Calculations on a sheet of MoTe2 with rSCAN yield a WF of 4.70 eV.

Calculations on TaHfW2N4 (Pmm2) (Pmm2 order with 22% unlike pairs) with PBEsol yield a cell volume per atom of 10.5 Å³ per atom.

Calculations on a two-dimensional (2D) nanosheet of I2Pb (+1% in-plane biaxial strain) with TPSS yield a strain-induced change in total energy of 0.618 meV per atom and an avg. in-plane σ_2D (tension > 0) of 0.160 N/m.

With PBE, we obtain for AuSn2 (Fm-3m) a cell volume per atom of 26.2 Å³ per atom. In the lab, AuSn2 (Pbca) shows a volume of 23.72 Å³/atom (diffraction).

Calculations on BaCaZrTiO6 (F-43m) with MACE-MPA-0 (machine-learned potential) yield a cell volume per atom of 13.6 Å³ per atom.

With optB88-vdW, we obtain for monoclinic InSe (remark: without LO-TO splitting) an ω_max(Γ) of 204 cm^-1. When InSe (γ (3R), R3m) is measured, the highest zone-centre phonon is 225 cm⁻¹ (single crystal, A1 nonpolar mode, Raman scattering).

With rigid-ion Morse (force field), we obtain for tetragonal Ca2O6TiZr (P4/mmm, tetragonal) a minimum optical phonon frequency ω_min at the Γ point (imaginary modes negative) of -36.32 cm^-1.

With PBE, we obtain for 4H-CSi (P63mc, hexagonal) (initial space group P63mc) a cell volume per atom of 10.5 Å³ per atom. In experiments on CSi (27-layer polytype, R3m), the volume is 10.34 Å³/atom (diffraction).

With LDA, we obtain for a two-dimensional (2D) nanosheet of BiSbSnTe4 an IP of 5.32 eV.

Calculations on In2PAs (P3m1) (-1.5% uniaxial strain along [0001]) with GFN1-xTB (tight binding) yield a cell volume per atom of 27.1 Å³ per atom.

With r2SCAN+rVV10, we obtain for hexagonal BMgO3Rb (P63/mmc, hexagonal) a cell volume per atom of 11.5 Å³ per atom.

With PBE, we obtain for orthorhombic Si2TiV (Cmmm, orthorhombic) (at 4 GPa) a longest center-to-vertex distance in the Ti coordination polyhedron of 2.851 angstrom and a ΔV/V of -2.621 %.